Calculated properties

Ru₃V (No. 221) | TPSS | volume 13.5 Å³ per atom
CaSb (No. 194), +3% (0001) biaxial strain | TPSSh | volume 34.2 Å³ per atom
BaNiO₅PdY (No. 99), under 5 GPa pressure | DFT-PBEsol | volume 12.3 Å³ per atom
CoGeMn₂ (No. 123) | rVV10 | volume 12.2 Å³ per atom
InAl5N6 (P3m1), -3% biaxial strain in the (0001) plane | DFT-r2SCAN | volume 10.7 Å³ per atom
Cr₅Ta₃ (No. 65) | DFT-r2SCAN | volume 13.8 Å³ per atom
Ga2SbAs (Ima2) | DFT-PBEsol | volume 27.0 Å³ per atom
SSe₃TiZr (No. 6), +0.5% [001] uniaxial strain | rev-vdW-DF2 | volume 22.7 Å³ per atom
CGaTa₂ (No. 166) | DFT-PBEsol | volume 14.2 Å³ per atom
ZnIn8 (I4/mmm) | SevenNet-l3i5 (machine-learned potential) | volume 26.6 Å³ per atom
Pb5H10N2Te2 (C2/c), at 6 GPa | rVV10 | volume 15.3 Å³ per atom
Cu4In4Se7S (Imm2) | DFT-r2SCAN | volume 24.1 Å³ per atom
In₃Ti₂ (No. 43) | DFT-PBEsol | volume 19.4 Å³ per atom
CdCsLaTe₃ (No. 63) | PET-OMat-S (machine-learned potential) | volume 42.0 Å³ per atom; vs expt.: volume = 39.28 Å³/atom (293 K, diffraction)
AlNbO₆Sr₂ (No. 123), P4/mmm site ordering, fraction of unlike pairs = 67% | MACE-MPA-0 (machine-learned potential) | volume 12.3 Å³ per atom
WMo2Co (R-3m) | PET-OMat-S (machine-learned potential) | volume 14.8 Å³ per atom